Simulation summary

Crystal	Space group	Case	Functional	Remark	Result	measured
hexagonal Ni2Mo3O8	P6_3mc	-	DFT-PBEsol	doubtful: this method may have relaxed the cell to another structure than the given one	volume per atom 11 Å³ per atom	-
L12 Mn3Ge	Pm-3m	-	DFT (LDA)	-	ΔE_f 0.0 eV atom⁻¹	-
trigonal NiTi	P31m	at 8 GPa	DFT-PBEsol	-	net magnetization 0.0 μ_B/atom	-
triclinic C18H10Cl2O2S2	P-1	at 1 GPa	r2SCAN+D4	-	calculated E_g 1.4 eV	C18H10Cl2O2S2 (P-1) at ambient pressure: optical gap = 2.08 eV (295 K, optical spectroscopy)
CaCu6Ga2	P4/mmm	on the lattice of CaCu6Si2	WC	-	density of states N(E) averaged over approximately E_F ± 0.2 eV 0.352 states/eV per atom	-
cubic Mo12IrPt3	Fm-3	-	SevenNet-0 (machine-learned potential)	-	bulk modulus 278 GPa	-
monoclinic Sc2IrNi2Pt	C2/c	-	hybrid DFT (HSE06)	-	density of states N(E) averaged over approximately E_F ± 0.4 eV 0.597 states/eV per atom	-
rhombohedral CoPd2PtTe6	R-3	at 0.5 GPa	DFT-PBEsol	doubtful	density of states N(E) averaged over approximately E_F ± 0.2 eV 0.477 states/eV per atom	-
Ca4Al2Ge2AsP	Pm	-	r2SCANh	-	calculated E_g^dir 0.659 eV; median optical excitation energy 3.814 eV	-
trigonal NbCrMo2C2N2	P-3m1	+3% axial strain in the [11-20] direction	DFT (r2SCAN)	-	unit-cell edge length a 2.875 angstrom; unit-cell parameter c 22.29 angstrom; volumetric mass density 7.949 g/cm3; average nearest-neighbor distance ⟨d_NN⟩ 2.136 angstrom; shortest N–X distance (X in the first shell) 2.074 angstrom; longest N–neighbour distance in the first coordination sphere 2.230 angstrom	-
monoclinic HfZrMoN2	Cm	-	PBEsol+DMFT	-	maximum long-time d-shell magnetic moment in the paramagnetic phase 0.108 μ_B; largest instantaneous d-shell magnetic moment 1.725 μ_B; quasiparticle mass renormalisation 1.074	-
CoI2	-	sheet	DFT (r2SCAN)	-	net magnetization 1.0 μ_B/atom	-
tetragonal CsRbPtH4	I-4m2	+2% axial strain in the [100] direction	MVS	-	calculated E_g 3.0 eV	-
Ta4CoNi3Si4	Pmm2	-	PET-OMat-S (machine-learned potential)	without LO-TO splitting	highest Γ-point phonon frequency 356 cm-1	-
orthorhombic InAl5P6	C222	under biaxial strain of -1.5% in the (001) plane	DFT (r2SCAN)	-	directionally averaged hole effective mass (harmonic mean) 0.374 m_e; strain-induced change in total energy 4.135 meV per atom; average in-plane stress (tensile positive) -2.082 GPa	-
rhombohedral Gd6UO12	-	-	MACE-MPA-0 (machine-learned potential)	-	volume per atom 15 Å³ per atom	-